DFT results

PBE predicts that FeCoB (space group Ima2) (remark: doubtful: it includes the strain energy of another functional's geometry) has a ΔEf of -0.27 eV atom⁻¹. MACE-MPA-0 (machine-learned potential) gives Ti2MoFe (space group #10) (uniaxial strain ∥ [001]: +2%) a V/N of 14.8 Å³/atom. LDA predicts that CdF2 (space group P42/mnm) has a calculated bandgap energy of 2.61 eV. In experiments on CdF2 (Fm-3m), the band gap is 7.8 eV (an indirect gap, at an unstated temperature). MACE-MPA-0 (machine-learned potential) gives InGaO3 (space group #161) a C44 of 64.38 GPa, a Poisson's ratio (Hill) of 0.308, an aggregate compressional wave velocity VP of 6.180 km/s, an aggregate shear-wave velocity VS of 3.257 km/s and a θD from elastic constants of 481.3 K. rev-vdW-DF2 gives SiSbBr (space group #156) a V/N of 26.7 Å³/atom. PBE gives SnSi7C8 (space group #156) (uniaxial strain ∥ [11-20]: +1.5%) a calculated minimum vertical band gap of 2.264 eV. PBEsol predicts that Li2TaNbO6 (space group #148) ((0001)-plane biaxial strain: +1.6%, cell clamped out of plane) has a mean nearest-neighbour distance of 2.002 Å, a distance from lithium to the closest atom in its first coordination shell of 2.048 Å and a maximum first-shell bond length around lithium of 2.048 Å. HSE06@PBE predicts that CuPt-ordered InGaP2 (space group #160) (ε_biax = -1.2% in the (10-10) plane) has a calculated minimum vertical band gap of 1.258 eV. Experiment gives unstrained InGaP2 (CuPt-ordered, R3m) a band gap of 1.8 eV (298 K, spontaneously ordered sample, approximate value). PBEsol gives Ba2Hf2Se3Te3 (space group #187) an electronic DOS in a window of about ±0.2 eV centered on the Fermi energy of 0.273 states/eV per atom. r²SCAN gives SrZn2Sb2 (space group P-3m1) (-3% uniaxial strain along [11-20]) an electronic DOS in a window of about ±0.2 eV centered on the Fermi energy of 0.014 states/eV per atom, an E(ε) − E(0) of 6.525 meV per atom and a uniaxial stress (tension positive) of -2.650 GPa. SevenNet-l3i5 (machine-learned potential) predicts that rock-salt LaTe (space group Fm-3m) has a V/N of 34.2 Å³/atom. Experiment gives it a volume of 33.11 Å³/atom (diffraction). PBEsol gives CdZnGe2O6 (space group #146) a crystal density of 6.544 g/cm^3, a mean nearest-neighbour distance of 1.930 Å, an a of 5.064 Å, a cell parameter along the c axis of 14.36 Å and an average distance from the Ge site to its 6 nearest neighbors of 1.917 Å. r²SCAN gives BaSrHfGeO6 (space group #216) a crystal density of 7.489 g/cm^3, a mean nearest-neighbour distance of 2.115 Å, an a of 7.976 Å and an average distance from the Ge site to its 6 nearest neighbors of 1.920 Å. MACE-MPA-0 (machine-learned potential) predicts that ZrO2 (zirconium dioxide) (space group #61) has a bulk modulus B0 of 161 GPa. In the lab, it shows a bulk modulus of 290 GPa (OI). revTPSS predicts that In2GaP3 (space group #156) has a V/N of 24.0 Å³/atom. PET-MAD-S 1.6+D3(BJ) (machine-learned potential) predicts that Mg3SSe2 (space group P3m1) has a C44 of 15.28 GPa, a Poisson's ratio (Hill) of 0.343, an aggregate compressional wave velocity VP of 5.067 km/s, an aggregate shear-wave velocity VS of 2.480 km/s and a θD from elastic constants of 284.8 K.